Computed values

Crystal & Space group & System & Theory & Remark & Result & experimental value \\
\hline
SiSn & F-43m & - & GFN1-xTB (tight binding) & - & cell volume per atom 27.4 Å3/atom & - \\
tetragonal Lu3 Pt1 Ru2 & P4/mmm, #123 & - & WC & doubtful: it includes the strain energy of another functional's geometry & formation energy -0.75 eV per atom & - \\
IrAu3 & Pm-3m & - & HSE06 & - & formation energy 0.41 eV per atom & - \\
tetragonal In2 Mo1 O6 & I-42m, #121 & - & LDA & - & cell volume per atom 12.3 Å3/atom & - \\
triclinic C4H8N10O8 & P-1, #2 & - & HSEsol & doubtful & average electron effective mass 4.04 m_e & - \\
stibnite Sb2S3 & Pnma & - & rev-vdW-DF2 & - & average electron effective mass 0.44 m_e & - \\
orthorhombic Co1 Fe1 Si1 & Pnma, #62 & +1.2% (010) biaxial strain & PBEsol & - & cell volume per atom 10.6 Å3/atom & - \\
triclinic Ba1 Bi1 Cl5 I1 Li1 & P1, #1 & - & r2SCAN & - & unit-cell parameter a 6.725 Å; lattice parameter b 6.842 Å; c-axis length 7.003 Å; volumetric mass density 3.839 g/cm³; mean nearest-neighbour distance 2.661 Å & - \\
monoclinic yttrium oxytungstate & C2/m, #12 & - & PBEsol & doubtful & harmonic mean of the directional hole effective masses 2.501 m_e & - \\
orthorhombic C1 Nb1 V2 & Cmcm, #63 & - & r2SCAN & - & cell volume per atom 11.9 Å3/atom & - \\
rhombohedral Ag1 Cl6 Cu1 & R-3, #148 & 3 GPa & PBEsol+DMFT & - & largest screened d-shell local moment in the paramagnetic phase 0.005 Bohr magnetons; largest unscreened (instantaneous) d-shell local moment 0.285 Bohr magnetons & - \\
hexagonal Ba2 Cu1 Pt1 Sb2 & P-6m2, #187 & -1.5% (0001) biaxial strain & r2SCAN & - & strain component in the direction normal to (0001) 1.002 % & - \\
orthorhombic Ge2 La1 Pt1 & Cmcm, #63 & +1.2% uniaxial deformation along [010] & PBEsol & - & calculated band-gap energy 0.00 eV & - \\
paraguanajuatite (bismuth selenide) & - & - & rev-vdW-DF2 & - & cell volume per atom 29.0 Å3/atom & volume = 28.38 Å³/atom (diffraction) \\
monoclinic C8H18N2Te4 & C2/m, #12 & 0.5 GPa & rev-vdW-DF2 & - & average electron effective mass 1.45 m_e & - \\
tetragonal Li1 O2 Y1 & P4/nmm, #129 & - & LDA & - & cell volume per atom 11.8 Å3/atom & Li1 O2 Y1 (P21/c): volume = 12.87 Å³/atom (diffraction) \\